formula  symmetry  case  method  result  observed
ZrSiS  P4/nmm  +1.6% biaxial strain in the (110) plane, other dimensions held  DFT (PBEsol)  mean distance to the nearest neighbour 2.589 Å; shortest distance from S to its first shell of neighbours 2.641 Å; longest distance from S to its first shell of neighbours 2.883 Å  -
rock-salt ScN  Fm-3m  -  r2SCAN meta-GGA  bulk modulus 215 GPa  bulk modulus 221 GPa (powder, synchrotron XRD in a diamond anvil cell to 53.9 GPa)